Simulation summary

monoclinic W₂Y₂O₇ (C2) by r²SCAN+U (remark: the magnetic order is undecided) => magnetic moment 0.0 μB per atom
cubic MoGa₃O₆ (Ia3̄) by DFT (r2SCAN) => magnetic moment 0.0 μB per atom
Ca2SnPF3 (P4/nmm) by DFT (r2SCAN) => magnetic moment 0.0 μB per atom
tetragonal Fe₄WSiB₂ (I4/mcm) by DFT (r2SCAN) => magnetic moment 0.0 μB per atom
monoclinic Nb₃N (C2/m) by DFT (r2SCAN) => magnetic moment 0.0 μB per atom
triclinic ordered BiSb₁.₅P₁.₅ (P1̄) by r²SCAN+rVV10 => magnetic moment 0.0 μB per atom
pilsenite (Bi4Te3) (R-3m) by r²SCAN+rVV10 => magnetic moment 0.0 μB per atom
Mo2O5 (I41/amd) by DFT (r2SCAN) => magnetic moment 0.0 μB per atom
monoclinic SnTi₂O₄ (P2₁) by r²SCAN+U+rVV10 (remark: the magnetic order is undecided) => magnetic moment 0.0 μB per atom
monoclinic TiNi₂BaO₆ (C2/m) by r²SCAN+U (remark: the magnetic order is undecided) => magnetic moment 0.2 μB per atom
Fe5N (P2/m) by DFT (r2SCAN) => magnetic moment 2.3 μB per atom
rhombohedral MgSiN₂ (R3̄m) by DFT (r2SCAN) => magnetic moment 0.0 μB per atom
Mn3As2 (P-3m1) by DFT (r2SCAN) => magnetic moment 0.0 μB per atom; vs measured: Mn3As2 (C2/m): saturation moment per atom = 0.1938 μB (magnetometry)
VMo (Imma) by DFT (r2SCAN) => magnetic moment 0.0 μB per atom
orthorhombic In₃Ge₂ (Cmcm) by DFT (r2SCAN) => magnetic moment 0.0 μB per atom
Li3Be2(PO4)F4 (P-4) by DFT (r2SCAN) => magnetic moment 0.0 μB per atom
orthorhombic Mn₃MoNbP₅ (Pnma) by r²SCAN+rVV10 => magnetic moment 0.0 μB per atom
NaYbScS3 (C2/m) by hybrid DFT (HSE06) => magnetic moment 0.0 μB per atom
monoclinic TiTbLa₂O₆ (P2₁/c) by r²SCAN+U (remark: 4f moments left out) => magnetic moment 0.0 μB per atom
SrFe6WO13 (Fm-3) by r²SCAN+U => magnetic moment 0.0 μB per atom
triclinic WMgNa₄O₆ (P1̄) by r²SCAN+rVV10 => magnetic moment 0.0 μB per atom
tetragonal SiSe₂ (I4̄2d) by DFT (r2SCAN) => magnetic moment 0.0 μB per atom
triclinic NiSb₃O₆ (P1) by r²SCAN+U+rVV10 (remark: the magnetic order is undecided) => magnetic moment 0.1 μB per atom
tetragonal AlCd₂AgTe₄ (I4̄2m) by r²SCAN+rVV10 => magnetic moment 0.0 μB per atom
monoclinic FeO(OH)·H₂O (P2₁/c) by r²SCAN+U+rVV10 => magnetic moment 0.0 μB per atom
cubic CoTi₃B (Pm3̄m) by DFT (r2SCAN) => magnetic moment 0.4 μB per atom
orthorhombic VTiSi₄ (Amm2) by DFT (r2SCAN) => magnetic moment 0.0 μB per atom
monoclinic WVN₃ (C2/c) by DFT (r2SCAN) (remark: the magnetic order is undecided) => magnetic moment 0.1 μB per atom
orthorhombic Ba₃Li₄KH₁₁ (P2₁2₁2₁) by DFT (r2SCAN) => magnetic moment 0.0 μB per atom
monoclinic AlSr₂S₃ (C2) by DFT (r2SCAN) => magnetic moment 0.0 μB per atom
tetragonal AlRh₅Sc₂B₂ (P4/mmm) by DFT (r2SCAN) => magnetic moment 0.0 μB per atom
trigonal NiBTe₃ (P3̄) by r²SCAN+rVV10 => magnetic moment 0.0 μB per atom